Computed values

- Cu3Au-type Pt₃In, -1.6% strain applied along the [110] axis: DFT-HSE06 calculated band gap 0.00 eV; vs expt.: unstrained Pt3In (Cu3Au type, Pm-3m): band gap 0 eV (a metal, no gap)
- B8 magnesium telluride, -1% strain applied along the [11-20] axis: DFT-PBEsol energy relative to the unstrained cell 0.518 meV/atom, uniaxial stress, positive in tension -0.640 GPa, hole mass (harmonic mean over directions) 0.302 m_e
- bismuth diselenide [C2/m], +0.75% isotropic strain within the (001) plane: HSE06+D3(BJ) calculated band gap 1.26 eV
- Ir₂BiAsS₂ [P2₁]: PET-OMat-S (machine-learned potential) volume 18.4 Å³/atom
- palladium monosilicide [F-43m]: DFT-r2SCAN volume 19.8 Å³/atom; vs expt.: PdSi (Pnma): volume 14.65 Å³/atom (diffraction)
- V4SSe6Te [Cm]: r2SCAN+D3(BJ) volume 20.7 Å³/atom
- ScPtAgAl [F-43m]: r2SCAN+D3(BJ)-ATM volume 16.5 Å³/atom
- Ni₄Au₃ [I4/mmm]: DFT (LDA) net moment 0.26 μB/atom
- C₁₃H₁₆Ru [P2₁2₁2₁]: HSE06+D3 calculated band gap 4.24 eV
- GdAu₆Si₂ [P4/mmm]: SevenNet-l3i5 (machine-learned potential) energy of formation -0.31 eV/atom
- AgSnBi [I4mm]: rVV10 lowest optical phonon at the zone centre (negative if imaginary) 22.58 cm⁻¹
- Rb₂PdNiH₆ [P-3m1]: DFT-HSE06 energy of formation -0.24 eV/atom
- LuTe [P63/mmc]: mTASK (remark: doubtful) density of states within about 0.2 eV of the Fermi level 0.303 states/eV per atom
- WFeCo4Al2 [R-3m]: AM05 net moment 0.86 μB/atom
- Pt₂AgS₄ [P2/m]: MACE-MPA-0 (machine-learned potential) shear modulus (Hill average) 26.95 GPa, Young's modulus (Hill average) 73.02 GPa, Poisson's ratio (Hill average) 0.355, longitudinal speed of sound in a polycrystal 3.998 km/s, transverse speed of sound in a polycrystal 1.896 km/s, elastic Debye temperature 234.7 K
- alpha-silver antimony sulfide [C2/c], -1.2% isotropic strain within the (100) plane: DFT-r2SCAN lattice constant a 12.93 Å, lattice constant b 4.559 Å, lattice constant c 13.10 Å, density 5.107 g/cm³, mean distance to the nearest neighbour 2.456 Å, shortest distance from S to its first shell of neighbours 2.387 Å; vs expt.: AgSbS2 (C2/c): a = 12.859, c = 13.227 Å (295 K, powder XRD, on the paper's own axes); unstrained AgSbS2 (miargyrite, C2/c): density 5.36 g/cm³